Formula	Space group	Case	measured	Method	Average volume per atom [Å³/atom]
Sc5Pt4Sn	#123	+1.6% strain applied along the [100] axis	-	MACE-MPA-0 (machine-learned potential)	19.1
CoAu5	P4/mmm	-	-	OFR2	16.2
ilmenite-type MgTiO3	-	-4.5% strain applied along the [0001] axis	unstrained MgTiO3 (R-3): volume = 10.25 Å³/atom (diffraction)	HSE06	9.9
Fe	#225	+0.5% strain applied along the [111] axis	unstrained Fe (Fm-3m): volume = 11.58 Å³/atom (diffraction)	PBEsol	9.9
FeB-type MnB	#62	magnetic ordering: 90° spiral	MnB (Pnma): volume = 8.59 Å³/atom (300 K, diffraction)	PBEsol	8.0
Ti7Fe4Co2	#12	P = 12 GPa	-	PET-OMat-S (machine-learned potential)	12.7
Zr3P	I-4	-	-	PBEsol	19.2
Mg2Sc6O	#225	P = 1.5 GPa	-	r2SCAN	20.5
Ni5TlAs	#123	-	-	PBEsol	12.9
Hf5Ga2N3	#166	-	-	PET-MAD-S 1.6 (machine-learned potential)	14.7
CrHgO2	#166	-	-	PBEsol	13.2
Ti6In2N	#164	P = 4.5 GPa	-	r2SCAN	15.7
gamma TiAl	-	-	-	rev-vdW-DF2	16.0
In3Al3As4P2	#8	-	-	r2SCAN	24.6
TiV2NbO8	P2/m	at 2.5 GPa	-	LDA	10.0
ordered Mg0.25Zn0.75Se0.5Te0.5	#35	-	-	PBEsol	26.1